Experiment gives LiNbO3 (R3c) an optical gap of 3.95 eV (taking the gap as indirect, at an unstated temperature, by optical absorption, on a near-stoichiometric single crystal). GGA-PBEsol predicts that ferroelectric lithium niobate (space group R3c) has a calculated VBM–CBM gap of 3.46 eV.
LDA predicts that a 2D sheet of tantalum disulfide has a work function of 5.28 eV.